Computed values

BSe (space group P63/mmc) / HSE06+D3 / calculated band gap: 2.13 eV
ordered BeSe0.75S0.25 (space group P63mc) / HSE06 / calculated band gap: 3.90 eV
La8Bi7IO32 (space group P1) / HSE06 / calculated band gap: 1.00 eV
Cs2Cu2TiGeO6 (space group Cm) / HSE06 / calculated band gap: 3.51 eV
ZnGeN2 (space group P-62m) / HSE06 / calculated band gap: 2.82 eV; vs lab value: ZnGeN2 (Pna21): band gap = 3.42 eV (powder)
barium titanium fluoride BaTiF6 (space group R-3m) / DD-r2SCANH with spin-orbit coupling / calculated band gap: 9.61 eV
Cs3Li2GeAsP2 (space group C2/m) / HSE06 / calculated band gap: 1.72 eV
Zn4In2O7 (space group P63/mmc) / HSE06 / calculated band gap: 2.27 eV
Y-Pd compound Y2Pd (space group Pnma) / r2SCAN / calculated band gap: 0.00 eV
Ba7BiCu4Ir4O24 (space group P-4) / r2SCAN+U / calculated band gap: 0.30 eV
Cu16AuB15S32 (space group P-4) / r2SCANh / calculated band gap: 0.00 eV
CaTh(AsO4)2 (space group I-4m2) / r2SCAN / calculated band gap: 4.83 eV
RuGa2Sb6 (space group P-1) / HSE06 / calculated band gap: 0.56 eV
Bi5SbO8(NO3)4 (space group P2) / HSE06 / calculated band gap: 3.22 eV
anti-La2O3-type Mg3Sb2 / HSE06 / calculated band gap: 0.62 eV; vs lab value: band gap = 0.82 eV (0 K)
nickel tin antimonide NiSn3Sb4 (space group I-42m) / HSE06+D3 / calculated band gap: 0.00 eV
lithium magnesium tin selenide Li2MgSnSe4 (space group P21) / HSE06 / calculated band gap: 2.74 eV; vs lab value: Li2MgSnSe4 (orthorhombic diamond-like, Pmn21): band gap = 2.62 eV (powder, 300 K, UV-vis-NIR diffuse reflectance)
As2S9 (space group R32) / HSE06 / calculated band gap: 3.25 eV
Na2Ba3Sr3Ca2B6N12 (space group P-1) / HSE06 / calculated band gap: 3.40 eV
SnWO4 (space group P213), start: r²SCAN / GW (G₀W₀@r2SCAN) / calculated band gap: 5.76 eV; vs lab value: band gap = 2.7 eV (β (cubic), direct, approximate)
thallium gallium chloride Tl2GaCl9 (space group C2221) / HSE06 / calculated band gap: 2.38 eV
Ba2ZnO2F2 (space group Cmce) / HSE06 / calculated band gap: 3.06 eV
NaTaW2MoO12 (space group C2/c) / HSE06 / calculated band gap: 4.22 eV
rubidium holmium cadmium selenide RbHoCdSe3 (space group Cmcm) / HSE06 (remark: 4f levels left out) / calculated band gap: 3.01 eV